DFT results

When the (10-14) surface of BaCu4As2 in R-3m is calculated with PBEsol, the surface energy is 0.78 J m⁻².

We ran r2SCAN on a (11-21)-oriented surface of Ru5Ir in P-62m and found that its surface energy is 3.15 J m⁻².

When Fe3Ir8 in C2/m is calculated with r2SCAN, the density ρ is 18.77 g/cc, the formation energy with respect to competing phases is 27 meV per atom, the cohesion energy is 6.55 eV/atom and the DOS(EF) is 0.68 per eV per atom.

We ran r2SCAN on the (0001) surface of V4Al2CN in P-3m1 and found that its surface energy is 2.57 J m⁻².

We ran r2SCAN on a (10-11)-oriented surface of hexagonal close-packed Ru and found that its E_vac − EF is 4.95 eV. When Ru (P63/mmc) is measured, the work function is 4.5 eV.

We ran HSE06 on BaSrSiS4 in P2_1/c and found that its theoretical electronic band gap is 4.08 eV.

When Na3As-type Na3P is calculated with r2SCAN+rVV10, the average volume per atom is 22.7 Å³/atom. Experimentally, Na3P (P63/mmc) has a volume of 23.32 Å³/atom (165 K, diffraction).

We ran r2SCAN on a (010)-oriented surface of Y2AgTe in Cmcm and found that its E_vac − EF is 3.57 eV.

When an antimony vacancy in Bi3SbTe6 in P2_1/m is calculated with a hydrogen-like model (on r2SCAN+rVV10's band mass) (remark: a hydrogen-like estimate), the EA − E_VBM of the defect (HSE06) is 0.00 eV.

When Bi10Mo3O24 in C2 is calculated with r2SCAN, the K0 is 62 GPa.

When a (100)-oriented surface of La3NiPt in P2_1/m (NM calculation) is calculated with r2SCAN, the surface energy is 0.62 J m⁻².

We ran r2SCAN on the (311) surface of Heusler Co2FeSn in Fm-3m and found that its surface energy is 1.86 J m⁻².

When Ba4TiNb9O18 in P4/mmm is calculated with r2SCAN, the K0 is 194 GPa.

When K2MgGeTe4 in I-42m is calculated with HSE06, the theoretical direct band gap is 1.43 eV.

We ran HSE06 on defect spinel Zn2Ti3O8 and found that its average volume per atom is 11.3 Å³/atom.

We ran r2SCAN+rVV10 on CdPd3P16F48 in F-43m (remark: the magnetic order is undecided) and found that its maximum local magnetic moment is 0.07 μ_B, its Js is 0.02 T and its absolute value of the spin polarization at EF is 100 %.

We ran the study of doping limits (r2SCAN, against HSE06's band edges) on CsTaN2 in I-42d and found that its E_CBM − E_pin for n-type doping is 0.15 eV.

We ran r2SCAN+rVV10 on the (10-14) surface of RbScO2 in R-3m and found that its ionization energy is 3.74 eV.

We ran r2SCAN+rVV10 on AgInSnSe4 in I-4 (elements: metals) and found that its lowest antisite pair formation energy is 0.36 eV.

We ran r2SCAN+D4 on chalcopyrite ZnSiAs2 and found that its G is 49 GPa and its elastic modulus (E) is 122 GPa.

When Ca6MoO8 in Fm-3m is calculated with r2SCAN, the ΔHf is -3.01 eV/atom.

When AlVMoO7 in Pnma is calculated with HSE06, the theoretical electronic band gap is 3.86 eV.

When the (100) surface of GdVO4 in I41/amd is calculated with r2SCAN, the ionization energy is 7.52 eV.

When betaII-Li2CoSiO4 is calculated with r2SCAN+U, the G is 50 GPa and the elastic modulus (E) is 128 GPa.